BiIrTe (001) [P2_13], 16.3 Å thin film; DFT-PBEsol; electron affinity 4.5 eV
Pt3S3Se5V [Cm]; rVV10; lattice constant a 12.66 Å; lattice constant b 3.660 Å; lattice constant c 12.59 Å; β of the conventional cell 119.9 °
NiSi2Zr2 [C2/m], indium-for-silicon substitution (In_Si) (4-fold site), 1 of 12 replaced; DFT (LDA) (remark: doubtful: it includes the strain energy of another functional's geometry); substitution energy 1.9 eV
La2CoPtO6 [P21/c]; DFT (r2SCAN); lattice constant a 5.559 Å; lattice constant b 5.716 Å; lattice constant c 9.652 Å; vs measured: a = 5.574, b = 5.669 Å (130 K, time-of-flight neutron powder diffraction, on the paper's own axes)
AsLi6PS2Se6 [Cm]; DFT (r2SCAN); formation energy -0.9 eV/atom
Ir2NbSb2Y (010) [Pmn2_1], 9.0 Å thin film; DFT-PBEsol; surface energy 1.4 J/m2
Au2Pd3Sn2 (001) [C2/m], 6.5 Å thin film; DFT-PBEsol; surface energy 1.0 J/m2
AsAuTe (001) [Pnma], 8.6 Å thin film; DFT (r2SCAN); calculated band gap 0.0 eV
Pd3Ag2Sn [P2/m]; DFT (r2SCAN); density of states within about 0.4 eV of the Fermi level 0.313 states/eV per atom
NbTi (110) [P4/mmm], 9.7 Å thin film; DFT (r2SCAN); density of states within about 0.2 eV of the Fermi level 1.490 states/eV per atom
Ge2Ru2Sm [I4/mmm]; hybrid DFT (HSE06); calculated band gap 0.0 eV
SSe3SnTa [P3m1], neutral tin-on-tantalum antisite (Sn_Ta), 24-atom cell, μi = μi(pure element); rev-vdW-DF2; formation energy 1.3 eV